## SrO (strontia) (P4_2/mnm)
WC results
volume: 22 Å³ per atom
experiment: SrO (Fm-3m): volume 17.19 Å³/atom (298 K, diffraction)

## Te3SeO8 (C2), pressurized to 2 GPa
r²SCAN+D3(BJ)-ATM results
volume: 14 Å³ per atom
experiment: Te3SeO8 (P-1) at ambient pressure: volume 14.64 Å³/atom (diffraction)

## Ag4Au4SeS3 (Cm)
r²SCAN results
mean electron effective mass: 0.16 electron masses

## Nb3Ru (P4/mmm)
r²SCAN results
lattice constant a: 4.558 Å
lattice constant c: 3.216 Å
density: 9.439 g/cm³
mean distance to the nearest neighbour: 2.789 Å
shortest distance from Ru to another atom: 2.789 Å

## Y2Sc3N5 (C2/m)
r²SCAN results
lowest optical phonon at the zone centre (negative if imaginary): 131.4 cm⁻¹

## InCdBiBr6 (P312)
GGA-PBEsol results
calculated band gap: 2.1 eV

## PtCu2 (P-62m), on the lattice of NiCu2
r²SCAN+rVV10 results
density of states within about 0.2 eV of the Fermi level: 0.386 states/eV per atom

## Cd2HgS2Te (I-4m2)
Stillinger-Weber (force field) results
lowest optical phonon at the zone centre (negative if imaginary): 70.19 cm⁻¹

## Mg2Al2S2Se3 (P-3m1)
vdW-DF-C09 results
volume: 22 Å³ per atom

## Sn2GePb5 (Pm), ε_biax = +4.5% in the (001) plane, all other strains zero
HSE results
calculated band gap: 0.0 eV

## orthorhombic lanthanum lutetium oxide, -2% uniaxial deformation along [100]
r²SCAN results
lowest optical phonon at the zone centre (negative if imaginary): 75.00 cm⁻¹
mean electronic relative permittivity: 4.367
long-wavelength refractive index (mean over directions): 2.090

## TlInSeI6 (I-4)
GGA-PBEsol results
hole mass (harmonic mean over directions): 0.575 m_e
elastic constant C11: 36.35 GPa
elastic constant C12: 10.47 GPa
elastic constant C13: 13.08 GPa
elastic constant C33: 35.49 GPa

## ScHfN (P-6m2)
LDA (VWN) results
density of states within about 0.2 eV of the Fermi level: 0.391 states/eV per atom

## K2NaBi (F-43m)
r²SCAN results
density: 3.692 g/cm³
mean distance to the nearest neighbour: 3.565 Å
lattice constant a: 8.233 Å
mean distance from the Bi site to its 8 nearest neighbours: 3.565 Å

## TiZrSnSe6 (R3)
BEEF-vdW results
volume: 28 Å³ per atom

## In6P4SbAs (Cm)
SCAN results
remark: doubtful: it includes the strain energy of another functional's geometry
formation energy: -0.3 eV per atom

## PdAuCuSn2 (P3m1)
MS1 results
formation energy: -0.3 eV per atom

## ordered RbIn2I0.5Cl0.5Br2 (Cmmm)
GGA-PBEsol results
volume: 37 Å³ per atom

## ScB4N5 (I-4m2)
SevenNet-l3i5 (machine-learned potential) results
lowest optical phonon at the zone centre (negative if imaginary): 16.86 cm⁻¹

## Ta2NbAsP2 (Amm2)
DFT-LDA results
formation energy: -0.9 eV per atom

## AsP (P-3m1), pressurized to 2 GPa
rVV10 results
remark: without LO-TO splitting
highest zone-center phonon frequency: 398 cm⁻¹

## LaAgCdSb2 (P3m1)
HSE results
calculated smallest direct gap: 1.004 eV
hole mass (harmonic mean over directions): 0.144 m_e

## CsNa2Au3Br6 (C2/m)
MS-B86bl results
mean electron effective mass: 0.43 electron masses

## In7Sn2 (P-31m), under biaxial strain of +1.6% in the (11-20) plane
r²SCAN results
density of states within about 0.2 eV of the Fermi level: 0.435 states/eV per atom
energy relative to the unstrained cell: 2.954 meV/atom
mean in-plane stress, positive in tension: 1.190 GPa